First-principles data

Ra2MgMoO6 in R-3m, No. 166; r²SCAN+rVV10; magnetic moment 0.00 μB per atom
Co3NiN in Pm-3m; r2SCAN; largest atom-resolved magnetic moment 1.61 μB; saturation magnetization 1.31 T; abs(P(E_F)) 81 %
ThWOs2 in R-3m, No. 166; r2SCAN; bulk modulus B_0 225 GPa
BeO in P63/mmc; r²SCAN+rVV10; atomic volume 8.1 Å^3/atom; vs measured: BeO (P63mc): volume = 6.90 Å³/atom (diffraction)
Gd2MoRu3 in P63/mmc, No. 194; r2SCAN; heat of formation -0.22 eV/atom
TlCuHfS3 in Cmcm, No. 63; r2SCAN; calculated smallest direct gap 1.06 eV
BaCa3Si2O8 in P-3, No. 147; r2SCAN; atomic volume 13.6 Å^3/atom
Ag6Te in P4/mmm, No. 123; r²SCAN+rVV10; rigidity modulus 19 GPa; E-modulus 54 GPa
beryllium diboride (BeB2) in F-43m, No. 216; PBE; ρ 2.54 g/cm³; E_compound − E_competing phases -8 meV/atom; energy of cohesion 5.43 eV/atom; vs measured: BeB2 (hexagonal, P6/mmm): density = 2.42 g/cm³ (theoretical density)
C10H10O2S2 in P-1, No. 2; r²SCAN+D4; ρ 1.52 g/cm³; E_compound − E_competing phases 204 meV/atom
potassium fluoroboratoberyllate (KBe2(BO3)F2) in R-3c, No. 167; HSE06; calculated band-gap energy 8.39 eV; vs measured: KBe2(BO3)F2 (R32): optical gap = 8.43 eV (UV absorption edge)
LiVF3 in R-3, No. 148, transition: Néel; r²SCAN+U fit to orders, Monte Carlo; T_N (fit to magnetic configurations) 173 K
NaCoS2 in C2/c, No. 15; r2SCAN; calculated band-gap energy 0.00 eV
LiCuPd2Cl6 in P-1, No. 2; r²SCAN+rVV10; heat of formation -0.94 eV/atom
Ge3N4 in P-3m1; HSE06; calculated smallest direct gap 3.69 eV
Mn4Bi2N in I41/amd; r2SCAN; magnetic moment 0.00 μB per atom
Li2CrO3 in P-1, No. 2; r²SCAN+U; ρ 3.99 g/cm³; E_compound − E_competing phases 114 meV/atom
TlCrO2 in R-3m, No. 166; PBEsol; heat of formation -1.41 eV/atom
NiAs-type nickel bismuthide in P63/mmc, No. 194; r2SCAN; atomic volume 19.2 Å^3/atom
LiLu2NbO6 in R3, No. 146; HSE06; calculated smallest direct gap 5.69 eV
Ba2PI in R-3m, No. 166; r²SCAN+rVV10; ρ 4.50 g/cm³; E_compound − E_competing phases -84 meV/atom; energy of cohesion 4.07 eV/atom; vs measured: density = 4.48 g/cm³ (anti-α-NaFeO2 type)
Li2MnS3 in C2/m, No. 12; PBE; calculated smallest direct gap 0.86 eV
Ta2VC2 in Cmcm, No. 63; r2SCAN; ρ 12.56 g/cm³; energy of cohesion 7.68 eV/atom; total density of states (TDOS) at E_F 0.407 per eV per atom
HfTa2O6F2 in Cm, No. 8, gap: HSE06, wavelength: 589, thickness: 500; an independent-particle absorption spectrum (r²SCAN, shifted to HSE06's gap); constringence 35.5